First-principles data

formula	symmetry	system	theory	remark	result	measured
B2 AlPd	Pm3̄m	+1.2% biaxial strain in the (001) plane	r²SCAN+rVV10	doubtful: the k-mesh, or the interpolation on it, may be too coarse	energy difference ΔE with respect to the unstrained lattice 0.797 meV atom⁻¹; ⟨σ∥⟩ (tension positive) 1.178 GPa	-
Pt2Mo-type Ni₂V	Immm	-	r2SCAN	-	volume per atom 11.1 Å³/atom	volume = 11.57 Å³/atom (diffraction)
orthorhombic CuYLaGe	Amm2	-	r2SCAN	-	E_f -0.60 eV atom⁻¹	-
monoclinic GeSeSO₈	Cm	-	r²SCAN+D3(BJ)	doubtful	directional harmonic mean hole mass ⟨1/mh*⟩⁻¹ 3.710 mₑ	-
rhombohedral Ga₃Co₄Mn	R3̄m	-3.6% biaxial strain in the (0001) plane, other dimensions held	HSE06	doubtful: the run may have ended in a false, metastable or unconverged electronic or spin state	density of states within about 0.2 eV of the Fermi energy 0.475 states/eV per atom; spin polarization near the Fermi level -47.86 %; largest local magnetic moment (spin contribution) 3.833 Bohr magnetons; energy difference ΔE with respect to the unstrained lattice 27.26 meV atom⁻¹; ⟨σ∥⟩ (tension positive) -4.503 GPa	-
tetragonal Sr₃BaCl₄F₄	I4mm	-	PBEsol	-	volume per atom 22.2 Å³/atom	-
cubic LiCs₂SbCl₆	Fm3̄m	on the lattice of Cs2LiYCl6	HSE06	-	calculated smallest valence-to-conduction band gap at the same k-point 4.155 eV	-
monoclinic PbSnBa₂O₆	C2/m	-	PBEsol	-	avg. distance from Pb to its 6 NNs 2.172 Å; avg. distance from Sn to its 6 NNs 2.071 Å	-
monoclinic KSeS₇	Cm	-	r²SCAN+D3(BJ)	-	E_f -0.24 eV atom⁻¹	-
tetragonal AlFeMnMo	P4mm	+2.4% biaxial strain in the (100) plane	HSEsol	-	calculated band-gap energy 0.00 eV	-
tetragonal Sn₂Pt₅	P4/mmm	-	LDA	doubtful: it includes the strain energy of another functional's geometry	E_f -0.36 eV atom⁻¹	-
CsSiO6I	P312	-	PBEsol	-	lowest zone-center optical phonon frequency (negative if imaginary) 54.53 cm-1; mean electronic dielectric constant ε∞ 3.157; directionally averaged long-wavelength refractive index 1.777; signed birefringence (nε − nω) -0.221	-